We ran LAK on anatase titanium(IV) oxide in I41/amd, tetragonal (uniaxial strain ε = -1% along [100]) and found that its median optical transition energy is 5.999 eV, its strain energy per atom is 1.140 meV per atom and its σ_uniaxial (tensile > 0) is -3.086 GPa.
We ran r2SCAN+D3(BJ) on YS2 in C2/m and found that its lowest zone-center optical phonon frequency (negative if imaginary) is 87.94 cm^-1, its direction-averaged optical dielectric constant is 6.274 and its directionally averaged long-wavelength refractive index is 2.505.
When LuO9Sc2Y3 in P3m1, trigonal is calculated with MACE-MPA-0 (machine-learned potential) (remark: without LO-TO splitting), the maximum zone-center phonon frequency (no LO-TO splitting) is 593 cm^-1.
We ran PBEsol on CGaTa2 MAX phase (uniaxial strain ε = +1.5% along [1-100]) and found that its average volume per atom is 14.1 A^3/atom.
When O6SnTa2 in C2/m, monoclinic ((001) biaxial strain, ε∥ = -2.4%, ε⊥ = 0) is calculated with WC, the calculated lowest direct band-gap energy E_dir is 2.506 eV.
We ran PET-MAD-S 1.6 (machine-learned potential) on Ag6GaMg5 in Immm, orthorhombic (remark: without LO-TO splitting) and found that its maximum zone-center phonon frequency (no LO-TO splitting) is 256 cm^-1.
We ran PBEsol on Cu2GaAlSe4 in Ama2 and found that its total energy with respect to the I-42m-ordered phase is 30.11 meV per atom.
When AgAuBa4O6 in Cmcm, orthorhombic (pressurized to 20 GPa) is calculated with r2SCAN, the cell length a is 12.93 Å, the b is 5.416 Å, the unit-cell edge length c is 10.52 Å, the theoretical density is 8.566 g/cm^3 and the average nearest-neighbor distance is 2.181 Å.
When Mo3Pt2Rh in P3m1, trigonal is calculated with MACE-MPA-0 (machine-learned potential), the lowest zone-center optical phonon frequency (negative if imaginary) is -55.37 cm^-1.
We ran r2SCAN on ordered Hf0.5Zr0.5B in P4/mmm, tetragonal (remark: without LO-TO splitting) and found that its maximum zone-center phonon frequency (no LO-TO splitting) is 549 cm^-1.
When AgAu5Co in R3m, rhombohedral (ISPIN = 1) is calculated with r2SCAN, the DOS near EF (about ±0.4 eV) is 0.744 states/eV per atom and the E − E(FM start) is 834.9 meV per Co atom.
We ran HSE06 on AlO4W in Cmmm, orthorhombic (under biaxial strain of +0.75% in the (001) plane) and found that its DOS near EF (about ±0.2 eV) is 0.056 states/eV per atom, its strain energy per atom is 1.819 meV per atom and its direction-averaged in-plane stress σip (positive for tension) is 3.963 GPa.
We ran vdW-DF-C09 on PtS6Sn2 in P-3m1, trigonal (remark: doubtful: it relaxed to a cell whose proportions differ from the given one's by over 8%) and found that its formation energy from the elements is -0.67 eV/atom.
When zirconium monotelluride in I41md, tetragonal is calculated with SCAN0, the average volume per atom is 23.6 A^3/atom. When ZrTe (P-6m2) is measured, the volume is 23.68 Å³/atom (diffraction).
We ran PBEsol on Li8Cu in C2/m (on the lattice of Ag8Cu) and found that its DOS near EF (about ±0.2 eV) is 0.430 states/eV per atom.
When ScPt3Ge in P4mm (on the lattice of YPt3Ge) is calculated with r2SCAN+rVV10, the DOS near EF (about ±0.2 eV) is 0.375 states/eV per atom.
When CH6BF4N3 in R3m, rhombohedral (pressurized to 2 GPa) is calculated with mTASK, the calculated VBM–CBM gap is 7.78 eV. Measurements on CH6BF4N3 (R3m) at ambient pressure find an optical gap of 6.42 eV (UV transmission cut-off edge).
When orthorhombic AgCNS (+2% axial strain along [001] at fixed cross-section) is calculated with evGW0@r2SCAN, the calculated VBM–CBM gap is 4.03 eV. As measured, AgCNS (C2/c) has a band gap of 3.4 eV (powder, nanostructure, diffuse reflectance).
We ran r2SCAN on TiNbW2Al12 in Pmmm (+0.5% uniaxial strain along [100]) and found that its calculated VBM–CBM gap is 0.00 eV.
When ε-dititanium nitride (under biaxial strain of -2.4% in the (100) plane) is calculated with HSE06 (remark: doubtful: the k-mesh, or the interpolation on it, may be too coarse), the DOS near EF (about ±0.2 eV) is 0.314 states/eV per atom.
When Ni2Ge3Si in Aem2 is calculated with r2SCAN, the cell length a is 5.655 Å, the b is 10.76 Å, the unit-cell edge length c is 5.654 Å, the theoretical density is 7.016 g/cm^3, the average nearest-neighbor distance is 2.436 Å and the d_min(Ge–first shell) is 2.441 Å.
We ran r2SCAN on Nb3Ni2 in P63/mmc, hexagonal (fixed Nb3Pt2 cell) and found that its elastic stiffness c33 is 118.0 GPa, its elastic stiffness c44 is 41.90 GPa, its ν_VRH is 0.347, its polycrystalline longitudinal sound velocity is 4.157 km/s, its transverse sound velocity vt of the polycrystalline aggregate is 2.014 km/s and its ΘD (elastic) is 251.1 K.
We ran r2SCAN on AlNbO6Sr2 in P4/mmm, tetragonal and found that its formation energy from the elements is -3.29 eV/atom.
When C2N3Na in Pnma, orthorhombic (fixed AgC2N3 cell) is calculated with r2SCAN, the average nearest-neighbor distance is 1.376 Å and the ⟨dNN⟩ (Na site, 2-fold coordination) is 2.310 Å.
When AgAu3CuSn3 in P3m1, trigonal (under biaxial strain of -1.5% in the (10-10) plane) is calculated with r2SCAN, the average volume per atom is 21.1 A^3/atom.
We ran AM05 on Co2Hf3Ni3 in P-62m, hexagonal and found that its DOS near EF (about ±0.2 eV) is 0.702 states/eV per atom.
When ordered Nb3Al0.5Ga0.5 in P-4m2, tetragonal is calculated with SevenNet-0 (machine-learned potential), the elastic stiffness c44 is 41.25 GPa, the ν_VRH is 0.370, the polycrystalline longitudinal sound velocity is 5.420 km/s, the transverse sound velocity vt of the polycrystalline aggregate is 2.465 km/s and the ΘD (elastic) is 318.0 K.
When AlGa2N4Sc in Pmm2, orthorhombic is calculated with HSE06, the average volume per atom is 11.8 A^3/atom.
We ran MACE-MPA-0 (machine-learned potential) on NiTe4Y5 in I4/m, tetragonal and found that its average volume per atom is 28.4 A^3/atom.
We ran SevenNet-0 (machine-learned potential) on CCo2MgRh in P4/mmm, tetragonal (under biaxial strain of +2.25% in the (001) plane) and found that its strain energy per atom is 10.96 meV per atom and its direction-averaged in-plane stress σip (positive for tension) is 6.323 GPa.
When Fe4Hf3V in P4/mmm, tetragonal is calculated with MACE-MPA-0 (machine-learned potential), the average volume per atom is 14.5 A^3/atom.
When Cd6FNSi2 in Fm-3m, cubic is calculated with PBEsol, the lowest zone-center optical phonon frequency (negative if imaginary) is -88.86 cm^-1.